Calculated properties

ordered Cd0.5Hg0.5S (space group P-4m2, #115) ((001) biaxial strain, ε_∥ = -2.25%, ε_⊥ = 0) was studied in MACE-MPA-0 (machine-learned potential), where its energy relative to the unstrained cell equals 9.422 meV/atom and its mean in-plane stress, positive in tension equals -2.642 GPa.

Ge2SiN4 (space group Pm) (+2% uniaxial strain along [010]) was studied in PET-OMAD-S+D3(BJ) (machine-learned potential), where its volume equals 11.7 Å³ per atom.

beta-PbF2 was studied in PBE, where its volume equals 18.2 Å³ per atom. Measurements on it find a volume of 17.38 Å³/atom (diffraction).

Pt3TeSe5 (space group P3m1, #156) ((0001) biaxial strain, ε = +0.8%) was studied in r2SCAN+D3(BJ), where its volume equals 21.4 Å³ per atom.

Within PBEsol, GaAl2B2N5 (space group Cm, #8) (uniaxial [001] strain of -1%) is found to have an energy relative to the unstrained cell of 0.926 meV/atom and a uniaxial stress, positive in tension of -3.281 GPa.

Ag2Pb (space group P6/mmm) was studied in MACE-MPA-0 (machine-learned potential) (remark: without LO-TO splitting), where its top optical phonon equals 122 cm⁻¹.

Within PBE, MnFeGe2 (space group P21) (+1.6% uniaxial strain along [100]) is found to have a volume of 13.2 Å³ per atom.

Within PBEsol, ordered Sb2Se1.5Te1.5 (space group C2/m, #12) is found to have a shortest distance from Se to its first shell of neighbours of 2.762 Å and a longest distance from Se to its first shell of neighbours of 3.087 Å.

rock-salt TiN (space group Fm-3m) was studied in PBE, where its bulk modulus equals 278 GPa. Experimentally, it has a bulk modulus of 277 GPa.

PdNi3Ge4 (space group Pm, #6) (uniaxial [001] strain of -2.25%) was studied in SevenNet-0 (machine-learned potential), where its energy relative to the unstrained cell equals 1.303 meV/atom and its uniaxial stress, positive in tension equals -1.288 GPa.

Within LDA, Mn (space group Fm-3m, #225) (8 GPa) (remark: doubtful) is found to have a density of states within about 0.2 eV of the Fermi level of 1.475 states/eV per atom and a mean Fermi velocity of 4.073 10⁵ m/s.

Within PBEsol, SiO2 (space group C2/c, #15) ((010) biaxial strain, ε = -1.6%) is found to have a mean electron mass of 0.53 electron masses. In experiments on SiO2 (amorphous), the electron mass is 0.5 m_e (film, tunnelling effective mass, thermally grown thin oxide, Fowler-Nordheim tunnelling).

HfTi2Mo3N6 (space group P3m1, #156) was studied in PET-OMAD-S (machine-learned potential), where its lowest optical phonon at the zone centre (negative if imaginary) equals 83.07 cm⁻¹.

TaNbCN (space group P3m1, #156) (2.5 GPa) was studied in PW91, where its density of states within about 0.2 eV of the Fermi level equals 0.407 states/eV per atom and its mean Fermi velocity equals 4.469 10⁵ m/s.

Within LDA, 4H-SiC (space group P63mc) (+2% biaxial strain in the (11-20) plane) is found to have a volume of 10.6 Å³ per atom. When unstrained SiC (24-layer polytype, R3m) is measured, the volume is 10.37 Å³/atom (diffraction).

Zn4Te3S (space group P-43m) (-2.4% biaxial strain in the (001) plane, other dimensions held) was studied in PBE, where its hole mass (harmonic mean over directions) equals 0.224 m_e.

ordered Sn0.25Ge0.25Si0.5O2 (space group Cmm2, #35) ((001) biaxial strain, ε = -1%) was studied in LAK, where its hole mass (harmonic mean over directions) equals 1.423 m_e, its energy relative to the unstrained cell equals 2.609 meV/atom and its mean in-plane stress, positive in tension equals -4.519 GPa.

Hf2Zr3NbN6 (space group P3m1, #156) (shear strain of +3.6% between the [1-100] and [0001] directions) was studied in revPBE, where its calculated band gap equals 0.00 eV.

Within MACE-MPA-0 (machine-learned potential), HfGe2SiO8 (space group C2/m, #12) is found to have a shear modulus (Hill average) of 126.5 GPa and a Young's modulus (Hill average) of 317.7 GPa.

Within LDA, ZrTiSiGe (space group Pm) (at 6 GPa) is found to have a lattice constant a of 5.093 Å, a lattice constant b of 3.664 Å, a lattice constant c of 6.658 Å, a density of 6.410 g/cm³, a mean distance to the nearest neighbour of 2.521 Å and a shortest distance from Si to its first shell of neighbours of 2.436 Å.

Within PBE, ordered InAs0.25Sb0.75 (space group P-4m2, #115) (1 GPa) is found to have a change in volume of -2.345 %.

CaZnO2 (space group Cmmm, #65) was studied in TPSS, where its calculated band gap equals 1.87 eV.

Within PBEsol, Al2Ga2SbAs3 (space group Pm) is found to have an energy of formation of -0.30 eV per atom.

Within revPBE, Pb4CGe3 (space group Amm2) (remark: doubtful: it includes the strain energy of another functional's geometry) is found to have an energy of formation of 0.62 eV per atom.

Ta2NbWO8 (space group C2/m, #12) ((001) biaxial strain, ε = +1.2%) was studied in AM05, where its density of states within about 0.4 eV of the Fermi level equals 0.476 states/eV per atom.

Within PET-OMat-S (machine-learned potential), Sc2In2AlBN6 (space group Cm, #8) (remark: without LO-TO splitting) is found to have a top optical phonon of 827 cm⁻¹.

Within PBE, ordered ZnS0.5Se0.5 (space group R3m, #160) is found to have a calculated band gap of 1.50 eV.

ordered Ba0.8Ca0.2O (space group I4/mmm, #139) was studied in SevenNet-0 (machine-learned potential), where its energy of formation equals -2.58 eV per atom.

Al4C2Sn (space group R3m, #160) (4 GPa) was studied in PBE+D3(BJ), where its calculated band gap equals 0.00 eV.

C3Si5 (space group Amm2, #38) was studied in PBEsol, where its density equals 2.996 g/cm³, its mean distance to the nearest neighbour equals 1.827 Å, its lattice constant a equals 2.828 Å, its lattice constant b equals 7.002 Å, its lattice constant c equals 9.878 Å and its mean distance from the C site to its 4 nearest neighbours equals 1.833 Å.

Within PET-OMat-S (machine-learned potential), Pt2Pd3Ge2Sn3 (space group P3m1, #156) is found to have a volume of 20.8 Å³ per atom.

Within WC, ordered Ge0.875Si0.125 (space group P3m1, #156) (remark: doubtful: the gap is so narrow that the bands may be crossed or inverted) is found to have a calculated band gap of 0.04 eV.